First-principles data

Compound; Space group; System; lab value; Functional; Average volume per atom [Å3/atom]
TlGaTe2; I4/mcm, tetragonal; -; volume 30.48 Å³/atom (diffraction); r2SCAN; 31.8
BaAg2TiSe4; P2; -; -; r2SCAN; 30.0
inverse spinel NiFe2O4; Imma; -; -; PBE; 10.3
LuBr3; P63/mmc, hexagonal; -; -; r2SCAN+D4; 69.8
NaB2F7; Pnn2, orthorhombic; -; -; PBE; 18.4
DyInS3; R32; -; -; r2SCAN+rVV10; 23.6
ScPtSn; P-62m, hexagonal; -; ScPtSn (P-62c): volume 19.13 Å³/atom (diffraction); PBE; 19.9
BaLaAlHfO6; F-43m, cubic; -; -; r2SCAN; 12.6
Pb3Fe2F10; Immm; -; -; r2SCAN; 14.4
BaPd2Zn3; Cmcm, orthorhombic; -; -; r2SCAN; 19.9
Sb2S3; C2, monoclinic; -; Sb2S3 (Pnma): volume 24.25 Å³/atom (173 K, diffraction); r2SCAN+rVV10; 26.0
NaCr3O8; C2/m, monoclinic; -; -; r2SCAN+U; 13.1
Co3PtO6; R3; -; -; r2SCAN; 9.9
fluorite-type RaF2; -; -; volume 21.65 Å³/atom (diffraction); r2SCAN; 21.8
BaPb2F6; P3; -; -; HSEsol; 16.0
V2CoB2; P4/mbm; -; -; r2SCAN; 9.3
Ba2HfMoO6; P4/mmm, tetragonal; -; -; r2SCAN; 14.0
La2I5Br; Pm, monoclinic; -; -; r2SCAN+rVV10; 38.0
SnSe2; I4/mcm; -; SnSe2 (P-3m1): volume 25.73 Å³/atom (diffraction); PBE; 26.3
CoWCl5; C2221, orthorhombic; -; -; r2SCAN+U+rVV10; 24.1
Hf2MoRe3; R-3m, rhombohedral; -; -; r2SCAN; 17.3
SrPd2Hg; P63/mmc, hexagonal; no spin; -; r2SCAN; 23.2
Cs4Ag4Te3Cl2; P3m1, trigonal; -; -; r2SCAN; 35.5
CoFeO3; C2/m; -; -; r2SCAN+U; 10.8
RbBr7; Cm, monoclinic; -; -; r2SCAN+rVV10; 36.0
Na4Cr3O6; R-3m; -; -; r2SCAN; 11.3
Zn4ON2; R3m, rhombohedral; -; -; r2SCAN+rVV10; 11.6
TlAuS; Pmma; -; -; r2SCAN+rVV10; 25.8
Rb3Au3As2; R-3m, rhombohedral; -; -; r2SCAN+rVV10; 29.2
Ni2Si; P-62m, hexagonal; no spin; Ni2Si (P63/mmc): volume 10.51 Å³/atom (diffraction); r2SCAN; 10.7
Ti3Ir; Cccm, orthorhombic; no spin; Ti3Ir (Pm-3n): volume 15.71 Å³/atom (diffraction); PBE; 15.8
Cd3O2Cl2; P21/c, monoclinic; -; -; r2SCAN; 18.5